DFT results

At the r2SCAN level, bcc Fe in Im-3m shows a net magnetic moment μ of 2.62 μB/atom. Measurements on it find a saturation moment per atom of 2.22 μB (bulk).

According to r2SCAN, FeTl<sub>2</sub>MgF<sub>7</sub> in No. 74 has a net magnetic moment μ of 0.46 μB/atom.

According to PBE, NiMn<sub>3</sub>N in No. 123 (-0.5% strain applied along the [110] axis) has a net magnetic moment μ of 0.93 μB/atom.

At the LDA level, Ni<sub>5</sub>PtFeMn in No. 71 shows a net magnetic moment μ of 1.16 μB/atom.

According to PBEsol, Pb<sub>2</sub>TiBeCa in No. 129 has a net magnetic moment μ of 0.26 μB/atom.

According to PBE+U, Cr<sub>4</sub>NaO<sub>8</sub> in No. 1 has a net magnetic moment μ of 0.69 μB/atom.

At the LDA level, MnFeCoSn in F-43m (-2.25% uniaxial strain along [110]) shows a net magnetic moment μ of 1.03 μB/atom. In the lab, unstrained MnFeCoSn (F-43m) shows a saturation moment per atom of 1.025 μB (5 K, SQUID-VSM magnetometry).

According to LDA, VZrCr<sub>4</sub>C<sub>4</sub> in No. 12 has a net magnetic moment μ of 0.00 μB/atom.